Calculated properties

Ti3Si3N8 (P-6); PBEsol; conduction-band effective mass: 1.15 m0
Ge2Si3C3Sn2 (R3m), under biaxial strain of +2.4% in the (0001) plane, other dimensions fixed; PBE; average nearest-neighbour interatomic distance: 2.129 Å; shortest center-to-vertex distance in the Ge coordination polyhedron: 2.349 Å; distance from Ge to its farthest first-shell neighbor: 2.414 Å
Pt2Ir2GeSi3 (Pm); LAK; density of states N(E) averaged over approximately EF ± 0.2 eV: 0.122 states/eV per atom
manganese gallium nitride (Mn3GaN) (P4/mmm), biaxially strained by -1.5% in the (001) plane; PBEsol (remark: not the ground state); magnetization M: 0.00 μB per atom
GST124 (GeSb2Te4), 2D slab; HSE03; computed direct gap Eg,dir: 0.656 eV
WCoCuAl (P4mm); r2SCAN; V/N: 12.7 Å3/atom
CsCl-type rubidium chloride, biaxially strained by -2.4% in the (110) plane; RPBE; V/N: 35.3 Å3/atom; vs measured: unstrained RbCl (Fm-3m): volume 35.60 Å³/atom (diffraction)
FeCoPt (Imm2), -1% [010] uniaxial strain; PBEsol; magnetization M: 1.58 μB per atom
CuGaTi2O6 (R3), +1.6% [1-100] uniaxial strain; PBE; elastic strain energy: 1.510 meV/atom; applied uniaxial stress (σ > 0 for tension): 2.983 GPa
ScAl3C3 (P63/mmc), biaxially strained by +0.75% in the (0001) plane; r2SCAN; lattice constant a: 3.371 Å; unit cell dimension c: 16.67 Å; D_calc: 3.278 g/cc; average nearest-neighbour interatomic distance: 2.068 Å; shortest center-to-vertex distance in the C coordination polyhedron: 1.946 Å; distance from C to its farthest first-shell neighbor: 2.070 Å; vs measured: unstrained ScAl3C3 (P63/mmc): a = 3.355, c = 16.776 Å
Tl2As2TiS6 (P-3); PBE (remark: doubtful); total (electronic + ionic) dielectric constant: 31.4
GeSi2C2 (R3m), under 4.5 GPa; GFN1-xTB (tight binding); V/N: 13.0 Å3/atom
Co4SO7 (I-4m2); r2SCAN; largest atomic spin magnetic moment: 2.390 μB
CuAl3 (P4/mmm); PBEsol; V/N: 14.7 Å3/atom
HfSi5N8 (Pm); PET-MAD-S 1.6 (machine-learned potential) (remark: without LO-TO splitting); highest optical phonon frequency at Γ: 1116 cm⁻¹
Sc8AlBN10 (R-3m); WC (remark: doubtful: the gap is so narrow that the bands may be crossed or inverted); computed direct gap Eg,dir: 1.037 eV